First-principles data

monoclinic Na2YBiTe4 [P2/m] was studied in PBEsol, where its calculated smallest direct gap equals 1.448 eV.

rhombohedral Hg4MgS4Se [R3m] was studied in r2SCAN, where its density equals 6.592 g/cm³, its mean distance to the nearest neighbour equals 2.542 Å, its lattice constant a equals 4.201 Å, its lattice constant c equals 51.11 Å and its mean distance from the Mg site to its 4 nearest neighbours equals 2.532 Å.

orthorhombic FrK3F4 [Cmmm] was studied in PBEsol, where its mean electron mass equals 0.45 m_e.

Within LAK, ZrCoNiSi2 [I-4m2] (remark: doubtful: it includes the strain energy of another functional's geometry) is found to have an energy of formation of -0.7 eV/atom.

InAu2Sb [Pm] (+0.75% uniaxial strain along [010]) was studied in HSE06 (remark: doubtful: it relaxed to a cell whose proportions differ from the given one's by over 8%), where its calculated band gap equals 0.0 eV.

Within AM05, Heusler ZrAu2In [Fm-3m] is found to have a lowest optical phonon at the zone centre (negative if imaginary) of 84.65 cm⁻¹.

In the lab, LaGaO3 (R-3c) shows a volume of 11.91 Å³/atom (diffraction). Within HSE06, rhombohedral LaGaO3 is found to have a volume of 12 Å³/atom.

hexagonal Mo3WN4 [P-6m2] (+1.6% uniaxial deformation along [11-20]) was studied in PBEsol, where its volume equals 10 Å³/atom.